Simulation summary

r²SCAN run on CdO₃V in Cmcm finished: average volume per atom = 16 Å3/atom; vs expt.: CdO3V (Pnma): volume = 13.39 Å³/atom (diffraction)